First-principles data

According to r²SCAN, Hg3Ga3SbAs2Te3 (Cm, #8) has a crystal density of 6.854 g/cc, an average nearest-neighbor distance of 2.599 Å, a unit-cell parameter a of 7.465 Å, a unit-cell parameter b of 12.94 Å, a c of 7.755 Å and a conventional-cell β of 108.6 degrees.
According to GGA-PBEsol, Pb5S4Se (R-3m, #166) has a ΔHf of -0.6 eV atom⁻¹.
At the revTPSS level, Zr3ScAu4 (I4mm, #107) (remark: doubtful: it includes the strain energy of another functional's geometry) shows a formation energy referenced to the P4/nmm phases of ZrAu and ScAu of 7.073 meV atom⁻¹.
At the HSE level, Au2HgSiS3Se (Cm, #8) shows a lowest Γ-point phonon frequency excluding acoustic modes (imaginary reported as negative) of 17.57 cm⁻¹.
At the r²SCAN level, MgTiPtCu (F-43m) (on the lattice of MgTiPtPd) shows an e-ph coupling constant of 0.580 and a mean free path of electrons at 300 K of 2.614 nm.
According to r²SCAN+rVV10, MnV2O4 (Fd-3m, #227) (remark: not the ground state) has an atomic volume of 11 Å³ per atom. As measured, MnV2O4 (Fd-3m) has a volume of 11.04 Å³/atom (diffraction).
According to MACE-MPA-0 (machine-learned potential), Ba2LuAsO6 (Fm-3m, #225) has an arithmetic mean of the Voigt and Reuss shear moduli of 93.61 GPa, a polycrystalline Young's modulus (Hill) of 229.4 GPa, an elastic tensor component C11 of 260.3 GPa, an elastic tensor component C12 of 78.43 GPa, an elastic tensor component C44 of 95.46 GPa and a ν (Hill average) of 0.225.
At the WC level, Mn3Mo (Immm) (-0.8% biaxial strain in the (001) plane) shows a magnetization M of 0.8 μB per atom.